Calculated properties

| formula | space group | case | functional | remark | result | expt. |
|---|---|---|---|---|---|---|
| Bi2CsCuS4 | Cmc2_1, orthorhombic | - | r2SCAN+rVV10 | - | formation energy relative to the convex hull 3 meV atom⁻¹; cohesive energy Ec 3.46 eV per atom; density 5.96 g/cc; formation energy E_f calculated with spin–orbit coupling (SOC) -0.594 eV per atom | - |
| Ca3O4Zn | Pmn2_1, orthorhombic | - | r²SCAN | signs depend on the cell's orientation | piezoelectric strain coefficient d15 1.2 pC/N; piezoelectric strain coefficient d24 1.1 pC/N; piezoelectric strain coefficient d31 4.4 pC/N; piezoelectric strain coefficient d32 3.8 pC/N; piezoelectric strain coefficient d33 -15.1 pC/N | - |
| Cu2PSe4 | I-42m, tetragonal | - | r²SCAN | - | (1/ρ)(dρ/dT) at room temperature 0.36 % per K; specific electrical resistance at 77 K 20 μΩ-cm; electrical resistivity ρ at room temperature of a 8 nm wire oriented along the most favourable of the three axes 130 μΩ-cm; current-weighted MFP at room temperature 2.1 nm; Drude lifetime τD at room temperature 7.4 fs; electronic thermal conductivity κe at room temperature estimated using the Wiedemann-Franz law 6.6 W/(m·K) | - |
| RuSn2 | I4/mcm, tetragonal | 3d core orbital of tin, reference: white tin, in space group 141 | r²SCAN | - | core-level binding energy referenced to the Fermi level 484.86 eV; core-level ΔEb -0.04 eV; initial-state core-level shift -0.22 eV; screening contribution to ΔEB 0.18 eV | - |
| O4SrYb2 | Pnma, orthorhombic | - | HSE06 | - | high-frequency dielectric constant 3.75; real part of the refractive index 1.94; refractive index anisotropy (Δn) 0.053; normal-incidence reflectivity from ε∞ 0.102; electronic contribution to the polarizability 11.2 Å³ per formula unit | - |
| S4TaTl3 | I-43m, cubic | - | r2SCAN+rVV10 | - | ΔHf -0.79 eV per atom | - |
| α-BiClO3Se | - | - | r²SCAN | signs depend on the cell's orientation | SHG tensor component d14 -1.86 pm/V | - |
| Al3Cu2 | P-3m1, trigonal | 600 K | r²SCAN | - | heat-carrier mean free path (median) 11 nm; median heat-carrier speed 3.5 km s⁻¹; τ_median of heat-conducting phonons 3.0 ps | - |
| PdSb2 | Pa-3 | - | r²SCAN | - | electron-phonon resistivity at 300 K 35.0 μΩ-cm | resistivity 75.9 μΩ cm (pyrite-type cubic, single crystal, 300 K, four-probe resistivity) |
| CdGaSbTe | R3m, rhombohedral | - | r²SCAN | - | implicit (volume expansion) part of the temperature derivative of the energy gap at room temperature -0.06 meV/K; thermal-expansion term of the zero-point band-gap renormalisation -14 meV; lattice-expansion term of the band-gap renormalisation at room temperature -21 meV | - |
| rhombohedral BaO3Ti | R3m, rhombohedral | free holes | r2SCAN + SOC | - | thermopower S with 1e+18 carriers/cm³ at 900 K 859 uV/K; thermopower S with 1e+19 carriers/cm³ at 900 K 660 uV/K; thermopower S with 1e+20 carriers/cm³ at 900 K 462 uV/K; thermopower S with 1e+21 carriers/cm³ at 900 K 265 uV/K | - |
| AgGaSe2 | P-4m2 | - | r2SCAN+rVV10 | - | phonon contribution to the Helmholtz free energy (T = 50 K) 24 meV atom⁻¹; phonon contribution to the Helmholtz free energy (T = 100 K) 17 meV atom⁻¹; phonon contribution to the Helmholtz free energy (T = 200 K) -9 meV atom⁻¹; phonon contribution to the Helmholtz free energy (T = 298 K) -47 meV atom⁻¹; phonon contribution to the Helmholtz free energy (T = 600 K) -205 meV atom⁻¹; phonon contribution to the Helmholtz free energy (T = 1000 K) -475 meV atom⁻¹ | - |
| (NH4)2SrFe(CN)6·2H2O | C2/c, monoclinic | free holes | HSE06 + SOC | The holes are so heavy that they may hop rather than move in bands, which the calculation assumes | max. power factor/τ (T = 300 K) 2.7 ×10¹⁰ W/(m K² s); max. power factor/τ (T = 600 K) 3.0 ×10¹⁰ W/(m K² s); max. power factor/τ (T = 900 K) 2.7 ×10¹⁰ W/(m K² s) | - |
| Ga2O5Ti | P2_1, monoclinic | - | r²SCAN | - | stiffness coefficient c46 -12.0 GPa | - |
| CaZn11 | I4_1/amd, tetragonal | - | r²SCAN | without LO-TO splitting | highest-frequency Γ mode without LO–TO splitting 232 cm^-1 | - |
| Mg(IO3)2 | P21 | - | r²SCAN | - | nonpolar reference energy per atom above the polar state 261 meV atom⁻¹ | - |
| NaCl-type GaN | - | - | r2SCAN + SOC | The undoped crystal's own electrons and holes change the coefficient by 10 μV/K or more up to 10¹⁸ per cm³ at 900 K, and the second set's often at heavier doping and lower temperature too. Those values hang on the gap, and on giving electrons and holes the same relaxation time. r2SCAN usually makes a gap too narrow. HSE06 gives these bands a gap of 1.90 eV | thermoelectric power of the undoped crystal at 900 K with density-of-states scattering -638 uV/K | - |
| O5PTeTl | P-1, triclinic | 300 K | r²SCAN | - | median phonon group velocity (heat-carrying modes, minimum-κ direction) 0.91 km s⁻¹; median phonon scattering time for heat-carrying modes in the direction of poorest heat conduction 5.0 ps | - |
| Au2Si2Y | I4/mmm, tetragonal | - | r²SCAN | - | thermal expansion coefficient along the a axis at room temperature 18.5 ppm/°C; axial thermal expansivity (1/b)(db/dT) at room temperature 18.5 ppm/°C; linear thermal expansion coefficient along the c axis at room temperature 6.5 ppm/°C | - |
| K2P2S6 | Immm, orthorhombic | - | r2SCAN+rVV10 | - | percentage lattice strain Δa/a at 1% volume dilatation 0.25; Δb/b (%) per 1% ΔV/V 0.54; relative change in cell parameter c (%) for a relative volume change of 1% 0.21 | - |
| BiGaNi2Ti2 | I-42d, tetragonal | 300 K | r²SCAN | - | lattice thermal conductivity κL in the a direction 9.1 W/(m·K); lattice thermal conductivity κl in the b direction 9.1 W/(m·K); κ_lat (c axis) 7.8 W/(m·K) | - |
| P14Sr3 | P2_1/c, monoclinic | 300 K | r²SCAN | - | frequency at which the normalised accumulated lattice thermal conductivity reaches 50% 38 cm^-1; frequency at which the normalised accumulated lattice thermal conductivity reaches 90% 99 cm^-1 | - |
| cryolite-type Cl6Na3Y | - | - | r2SCAN+rVV10 | - | specific heat cv at 298 K 0.640 J g⁻¹ K⁻¹ | - |
| OZn | R3m, rhombohedral | 300 K | r²SCAN | - | lattice thermal conductivity κL in the a direction 39 W/(m·K); lattice thermal conductivity κl in the b direction 39 W/(m·K); κ_lat (c axis) 38 W/(m·K) | OZn (P63mc): thermal conductivity 54 W/(m K) (single crystal, along c, 300 K); OZn (wurtzite, P63mc): thermal conductivity 60 W/(m K) (in the basal plane) |